Calculated properties

[DFT-PBEsol] Cs2RhBr5 (No. 123) (remark: doubtful): density of states within about 0.2 eV of the Fermi level = 1.064 states/eV per atom
[DFT (r2SCAN)] Ni5LiP (P4/mmm), +1.5% uniaxial strain along [110]: net magnetic moment = 0.17 μB per atom
[DFT-PBEsol] Al8PAs5Sb2 (No. 160), (11-20) in-plane biaxial strain of +0.5%: calculated smallest direct gap = 0.564 eV
[HSEsol+SOC] Zn2InSn2 (No. 139): volume = 22.9 Å³ per atom
[DFT-PBEsol] CrNb3C2N2 (No. 156): volume = 10.2 Å³ per atom
[DFT (r2SCAN)] Ta2Au9Ni (P4/mmm) (remark: without LO-TO splitting): highest zone-center phonon frequency = 147 cm⁻¹
[DFT-PBEsol] GeI2 (P63mc), on the lattice of GeAt2: mean electron effective mass = 0.30 electron masses
[DSH] BaIn2O4 (No. 139), fixed SrIn2O4 cell: calculated smallest direct gap = 3.295 eV [experiment: unstrained BaIn2O4 (monoclinic, P21/c): band gap 2.8 eV (powder, diffuse reflectance)]
[PET-OMAD-S (machine-learned potential)] Ag2CuS2 (No. 14): lowest optical phonon at the zone centre (negative if imaginary) = 17.33 cm⁻¹
[DFT-PBEsol] FeRhPdMn (No. 119), external pressure of 6 GPa: net magnetic moment = 0.02 μB per atom
[DFT-PBEsol] Ti5Ni3 (No. 229): lowest optical phonon at the zone centre (negative if imaginary) = 35.04 cm⁻¹
[DFT (r2SCAN)] Sc5SiTe4 (No. 87), (001) in-plane biaxial strain of +1.5%: density of states within about 0.2 eV of the Fermi level = 0.602 states/eV per atom, energy relative to the unstrained cell = 4.420 meV/atom, mean in-plane stress, positive in tension = 1.828 GPa
[DFT (r2SCAN)] alpha-Ta2C (No. 164): elastic constant C13 = 146.9 GPa, elastic constant C33 = 530.7 GPa, elastic constant C44 = 135.5 GPa, Poisson's ratio (Hill average) = 0.268, longitudinal speed of sound in a polycrystal = 5.606 km/s, transverse speed of sound in a polycrystal = 3.155 km/s
[DFT-PBEsol] 211 MAX phase Nb2AlC: bulk modulus = 183 GPa [experiment: bulk modulus 208 GPa (powder, synchrotron X-ray diffraction in diamond-anvil cell)]
[DFT-PBEsol] ErAgTe2 (No. 113), external pressure of 1 GPa (remark: doubtful): density of states within about 0.2 eV of the Fermi level = 1.659 states/eV per atom
[DFT-PBEsol] 87R-SiC (remark: without LO-TO splitting): highest zone-center phonon frequency = 948 cm⁻¹ [experiment: SiC (3-layer polytype, F-43m): highest zone-centre phonon 795 cm⁻¹ (Raman)]
[DFT-PBEsol] Sn2Ge2Si3 (No. 160), (0001) in-plane biaxial strain of +0.8%: energy relative to the unstrained cell = 1.189 meV/atom, mean in-plane stress, positive in tension = 1.070 GPa
[DFT (r2SCAN)] CoPd3Pt3 (R3m), on the lattice of CoPd3Ni3: density of states within about 0.2 eV of the Fermi level = 1.150 states/eV per atom, spin polarisation near the Fermi level = -16.15 %, largest spin moment on one atom = 2.071 μB
[PET-OMat-S (machine-learned potential)] AlB2-type TaB2 (No. 191), applied [0001]–[11-20] shear of +1.2%: energy relative to the unstrained cell = 0.970 meV/atom, shear stress = 2.748 GPa
[optB86b-vdW+U] KNaPuCl6 (No. 8): largest spin moment on one atom = 4.342 μB
[DFT (LDA)] Fe3PtNi4 (No. 12): density of states within about 0.2 eV of the Fermi level = 0.910 states/eV per atom, spin polarisation near the Fermi level = -44.58 %, largest spin moment on one atom = 2.614 μB
[DFT-PBEsol] Cs2NaGaBr6 (No. 225): density = 4.356 g/cm³, mean distance to the nearest neighbour = 2.833 Å, lattice constant a = 10.85 Å, mean distance from the Ga site to its 6 nearest neighbours = 2.537 Å
[SevenNet-0 (machine-learned potential)] TiCo7 (No. 187), (0001) in-plane biaxial strain of +1.5%: volume = 11.5 Å³ per atom
[DFT (LDA)] Ni5GaSe2 (No. 139), (001) in-plane biaxial strain of -2%: calculated band gap = 0.00 eV